First-principles data

| compound | space group | case | theory | remark | result | experiment |
|---|---|---|---|---|---|---|
| tungsten(IV) oxide | Fm-3m | P = 10 GPa | r2SCAN | - | lattice parameter along the a axis 4.871 Å; mass per unit volume 12.40 g/cm³; mean nearest-neighbour distance 2.109 Å; minimum first-shell coordination distance d_min of O 2.109 Å; first-shell O bond distance (max.) 2.109 Å; ΔV/V0 -2.844 % | WO2 (MoO2 type, monoclinic, P21/c) at ambient pressure: density = 10.82 g/cm³ (X-ray) |
| Al2B3N4P | Imm2 | - | r2SCAN | - | lattice parameter along the a axis 2.898 Å; b-axis lattice constant 2.905 Å; unit-cell parameter c 20.85 Å; mass per unit volume 3.280 g/cm³; mean nearest-neighbour distance 1.753 Å | - |
| N3WY | P21/m | - | r2SCAN | - | static dielectric constant ε0 19.1 | - |
| LuP2Ti2Zr | I4mm | -0.75% equibiaxial strain in (001) | MACE-MPA-0 (machine-learned potential) | - | elastic strain energy 1.714 meV per atom; average in-plane stress (tensile positive) -2.155 GPa | - |
| Br6LaRbTl2 | R3 | - | r2SCAN | - | hole conductivity effective mass (directional harmonic mean) 1.425 m0 | - |
| CaP4Sr2Zn2 | C2/m | - | HSE06 | - | volume per atom 22.1 Å3/atom | - |
| C6HfSi4Zr | Cm | - | r2SCAN | without LO-TO splitting | maximum zone-center phonon frequency (no LO-TO splitting) 799 cm-1 | - |
| CdI2-type hafnium(IV) selenide | - | shear strain of +4.5% between the [1-100] and [0001] directions | PBE0 | - | calculated Eg (direct) 2.879 eV | unstrained HfSe2 (1T, P-3m1): smallest direct gap = 2.02 eV (reflectivity) |